DFT results

MgZn2O3 (space group Immm) was studied in LAK (remark: doubtful: it includes the strain energy of another functional's geometry), where its formation energy per atom equals -2.10 eV atom⁻¹. Within TPSS, Cu₂CdSiSTe₃ (space group Cm, #8) (remark: doubtful: it includes the strain energy of another functional's geometry) is found to have a formation energy per atom of -0.17 eV atom⁻¹. Zr₂ZnIn (space group I4/mmm, #139) was studied in r2SCAN meta-GGA, where its formation energy per atom equals -0.35 eV atom⁻¹. Within optB88-vdW, L21 HfRh₂Al is found to have a formation energy per atom of -1.03 eV atom⁻¹. BaPtGe₃ (space group I4mm, #107) was studied in DFT-LDA, where its formation energy per atom equals -0.71 eV atom⁻¹. Sr₄SnTe₅ (space group R3̄m, #166) was studied in r2SCAN+rVV10, where its formation energy per atom equals -1.67 eV atom⁻¹. CaCo₂SiGe (space group I4mm, #107) was studied in SevenNet-l3i5 (machine-learned potential), where its formation energy per atom equals -0.57 eV atom⁻¹. NbB2 (space group P63/mmc) was studied in WC (remark: doubtful: it includes the strain energy of another functional's geometry), where its formation energy per atom equals -0.73 eV atom⁻¹. In the lab, NbB2 (P6/mmm) shows a formation enthalpy of -198 kJ/mol (298 K, calorimetry). GaB₂N₂Sb (space group P3m1, #156) was studied in LAK (remark: doubtful: it includes the strain energy of another functional's geometry), where its formation energy per atom equals 0.17 eV atom⁻¹. Ra₄S₃O (space group C2/m, #12) was studied in r2SCAN+D4, where its formation energy per atom equals -2.28 eV atom⁻¹. Within HSE06 hybrid DFT, NbVN2 (space group Pmc21) (remark: doubtful: it includes the strain energy of another functional's geometry) is found to have a formation energy per atom of -1.23 eV atom⁻¹. Within DFT (PBEsol), BaZnBiBr (space group R-3m) is found to have a formation energy per atom of -1.06 eV atom⁻¹. Within r2SCAN meta-GGA, InGa₄Sb₃Te₃ (space group Pmm2, #25) is found to have a formation energy per atom of -0.29 eV atom⁻¹. In₂H₂IBr₃ (space group P3m1, #156) was studied in rVV10, where its formation energy per atom equals -0.32 eV atom⁻¹. Within HSE06 hybrid DFT, Co₂Zn₂Si (space group P3̄m1, #164) is found to have a formation energy per atom of 0.09 eV atom⁻¹. Ca₂ScSe₃ (space group Immm, #71) was studied in PET-OMAD-S (machine-learned potential), where its formation energy per atom equals -1.88 eV atom⁻¹. K₂TlCl₃ (space group Immm, #71) was studied in MACE-MPA-0 (machine-learned potential), where its formation energy per atom equals -1.75 eV atom⁻¹. Within MS-PBEl, V₃Ir₅ (space group Amm2, #38) is found to have a formation energy per atom of -0.54 eV atom⁻¹. Within r2SCAN meta-GGA, BeMg₃S₂Te₂ (space group R3m, #160) is found to have a formation energy per atom of -1.17 eV atom⁻¹. CaLaIn4 (space group Imm2) was studied in r2SCAN+SOC, where its formation energy per atom equals -0.60 eV atom⁻¹. HgP₂ (space group P3̄m1, #164) was studied in RPA@r2SCAN, where its formation energy per atom equals 0.03 eV atom⁻¹. K₄HClBr₂ (space group P2/m, #10) was studied in SOGGA, where its formation energy per atom equals -1.41 eV atom⁻¹. PSF3 (space group Pmn21) was studied in PET-MAD-S 1.6+D3(BJ) (machine-learned potential), where its formation energy per atom equals -2.16 eV atom⁻¹. Within r2SCAN+rVV10, TaNb₂VC₄ (space group P3m1, #156) is found to have a formation energy per atom of -0.24 eV atom⁻¹.